Computed values

| formula | symmetry | case | functional | result | experiment |
|---|---|---|---|---|---|
| rutile SnO₂ | - | - | BLYP | volume 13.4 Å³/atom | volume 11.92 Å³/atom (diffraction) |
| Ti₆GaBSb | No. 174 | uniaxial strain ε = +1% along [0001] | DFT-LDA | density of states within about 0.2 eV of the Fermi level 0.709 states/eV per atom | - |
| BaCaNb₂O₆ | No. 225 | - | r2SCAN meta-GGA | density of states within about 0.2 eV of the Fermi level 0.255 states/eV per atom; shear modulus (Hill average) 86.99 GPa; Young's modulus (Hill average) 226.3 GPa; elastic constant C11 359.3 GPa; elastic constant C12 103.9 GPa; elastic constant C44 66.97 GPa | - |
| CuNiSn | I4/mmm | - | DFT (PBE) | bulk modulus 119 GPa | - |
| Ga₂AlAs₃ | No. 8 | Cm site ordering, fraction of unlike pairs = 44% | DFT (PBEsol) | volume 23.0 Å³/atom | - |
| Ti2RuFeO6 | R3 | -0.75% uniaxial strain along [11-20] | DFT (PBEsol) | lattice constant c 14.52 Å; density 6.059 g/cm³; mean distance to the nearest neighbour 1.933 Å; shortest distance from Ru to its first shell of neighbours 2.030 Å; longest distance from Ru to its first shell of neighbours 2.086 Å; mean transverse strain 0.310 % | - |
| Ta₄Co₇Cu | No. 12 | - | DFT (PBEsol) | volume 12.3 Å³/atom | - |
| HfZrSnS₆ | No. 156 | - | PET-OMat-S+D3(BJ) (machine-learned potential) | formation energy -1.31 eV/atom | - |